* Ti3VC2As2 (space group P3m1, No. 156), lattice fixed to that of Ti3VC2Sb2: PBEsol density of states within about 0.2 eV of the Fermi level 0.488 states/eV per atom
* CoB (space group P-6m2), on the lattice of RuB: PBEsol density of states within about 0.2 eV of the Fermi level 0.726 states/eV per atom, mean Fermi velocity 2.516 10⁵ m/s, spin polarisation near the Fermi level -21.48 %, largest spin moment on one atom 0.370 μB
* CaSnO3 (space group R-3): HSE06 volume 13.4 Å³/atom; vs experimental value: volume = 13.29 Å³/atom (diffraction)
* Cd6SeS3Te2 (space group C2, No. 5), applied [100]–[010] shear of +1.2%: HSE06 calculated band gap 1.39 eV